Computed values

Formula  Symmetry  Case  Method  Remark  Result  experiment
Al2O6PbZr  I-42m  external pressure of 5 GPa  r²SCAN  -  a 5.179 Å; c-axis lattice parameter 7.537 Å; D_calc 7.367 g cm⁻³; mean nearest-neighbour distance 1.982 Å; shortest Zr nearest-neighbour distance 2.124 Å; longest Zr–X distance (X = first-shell neighbor) 2.124 Å  -
GePb7Sn2  Imm2  -  PET-OMat-S (machine-learned potential)  -  atomic volume 40 Å^3/atom  -
H3NaNbO  P-1  -  GGA-PBE  -  longest Na–X distance (X = first-shell neighbor) 2.441 Å  -
NbO6ScSr2  Amm2  -  GGA-PBEsol  -  computed smallest direct gap 1.667 eV  -
Al3In2P5  Imm2  biaxial ε∥ = +2%, (100) plane  PET-OMAD-S+D3(BJ) (machine-learned potential)  -  strain energy 8.036 meV per atom; ⟨σ∥⟩ (tension positive) 2.950 GPa  -
SnSeTe  -  sheet  GGA-PBEsol  without LO-TO splitting  highest phonon wavenumber at q = 0 (without LO–TO splitting) 217 1/cm  -
NbO8TiV2  Cmmm  biaxial ε∥ = +1.2%, (100) plane  MACE-MPA-0 (machine-learned potential)  -  atomic volume 11 Å^3/atom  -
Sc3InN4  Pm-3m  -2.4% biaxial strain in the (001) plane  GGA-PBE  -  D_calc 5.481 g cm⁻³; mean nearest-neighbour distance 2.231 Å; shortest Sc nearest-neighbour distance 2.231 Å; longest Sc–X distance (X = first-shell neighbor) 2.326 Å; strain perpendicular to the (001) plane 1.758 %  -
AgZn  P4/mmm  -  GGA-PBE  doubtful: the k-mesh, or the interpolation on it, may be too coarse  a 3.159 Å; c-axis lattice parameter 3.236 Å  -
O6SnZr2  C2  -  LDA  doubtful: it includes the strain energy of another functional's geometry  formation energy -2.8 eV per atom  -
cubic perovskite SrNbO3  Pm-3m  -1% uniaxial strain along [110]  GGA-PBE  -  atomic volume 13 Å^3/atom  unstrained SrNbO3 (Pnma): volume 13.07 Å³/atom (diffraction)
SnSi5  Imm2  -2% biaxial strain in the (001) plane  PET-OMAD-S (machine-learned potential)  -  atomic volume 22 Å^3/atom  -
NbSi2V  Pmmm  -  r²SCAN  -  atomic volume 14 Å^3/atom  -
In4SSe3  P3m1  -  MACE-MPA-0+D3(BJ) (machine-learned potential)  -  atomic volume 30 Å^3/atom  -
TaN  P-62m  -  LDA  doubtful: it includes the strain energy of another functional's geometry  formation energy -1.8 eV per atom  TaN (phase not stated): formation enthalpy -58.2 kcal/mol, or -1.26 eV/atom (298 K)
AlBN2  P-4m2  -1.2% biaxial strain in the (001) plane  LDA  -  strain energy 3.817 meV per atom; ⟨σ∥⟩ (tension positive) -6.438 GPa  -
half-Heusler LiZnAs  F-43m  -  revPBE  -  hole effective mass mh* harmonically averaged over directions 0.097 m₀; Voigt–Reuss–Hill shear modulus 38.22 GPa; VRH-averaged elastic modulus E 91.76 GPa; elastic stiffness c11 96.45 GPa; elastic stiffness c12 28.32 GPa  -
O7ScTi2Y  C2  under uniaxial strain of +1% in the [100] direction  GGA-PBEsol  -  longest Sc–X distance (X = first-shell neighbor) 2.197 Å; mean transverse normal strain -0.461 %  -
Nb2AsP  P-6m2  -  r²SCAN  -  average DOS within approximately ±0.2 eV of the Fermi level 0.203 states/eV per atom; mean magnitude of the group velocity on the Fermi surface 3.398 10⁵ m/s  -
AlB2-type titanium diboride  P6/mmm  -  PW91  -  average DOS within approximately ±0.2 eV of the Fermi level 0.128 states/eV per atom  -
ReO3-type tungstia  -  under uniaxial strain of -3% in the [110] direction  GGA-PBE  -  atomic volume 14 Å^3/atom  unstrained WO3 (P21/c): volume 13.24 Å³/atom (diffraction)
Ba2Cl2CsP  P-6m2  -  GGA-PBE  -  atomic volume 38 Å^3/atom  -
Ruddlesden-Popper distrontium titanate  I4/mmm  external pressure of 4 GPa  GGA-PBE  -  atomic volume 14 Å^3/atom  Sr2TiO4 (I4/mmm) at ambient pressure: volume 13.58 Å³/atom (diffraction)
barium yttrium niobate  Fm-3m  -  GGA-PBE  -  atomic volume 15 Å^3/atom  volume 14.99 Å³/atom (diffraction)
Ge3Sn2  R-3m  biaxial ε∥ = -0.8%, (0001) plane  GGA-PBE  -  strain perpendicular to the (0001) plane 0.365 %  -
AsCuF4  R-3m  -  SevenNet-0 (machine-learned potential)  -  wavenumber of the lowest-lying optical phonon at the Brillouin zone centre (negative if imaginary) -262.1 1/cm  -
MgCdTe2  R3m  -0.75% biaxial strain in the (0001) plane  GGA-PBEsol  -  wavenumber of the lowest-lying optical phonon at the Brillouin zone centre (negative if imaginary) 32.91 1/cm  -
Mg4SSeTe2  P4/mmm  -  RPBE  -  computed band gap 0.9 eV  -
PtP2  Pa-3  on the lattice of PtAs2  GGA-PBEsol  -  B0 84 GPa  -
Al2ClP  P-6m2  -  rev-vdW-DF2  -  computed band gap 0.0 eV  -
CuHgI4K  P222  -  GGA-PBE  -  electron effective mass m* 0.39 m₀  -
CGe5Hf2Si4  P3m1  -  GGA-PBEsol  -  formation energy 0.3 eV per atom  -